Formula, Symmetry, expt., Method, Remark, Average volume per atom [Å^3/atom]
YSeF, P6₃/mmc, YSeF (Pnma): volume = 21.28 Å³/atom (diffraction), PET-MAD-S 1.6 (machine-learned potential), -, 18.4
zincblende BaS, -, BaS (Fm-3m): volume = 32.58 Å³/atom (diffraction), BEEF-vdW, -, 44.3
MnFe₄Ni₂Ga, Amm2, -, PBEsol, doubtful, 11.0
TaNbSnO₆, C2, -, r2SCAN+D3(BJ), -, 12.8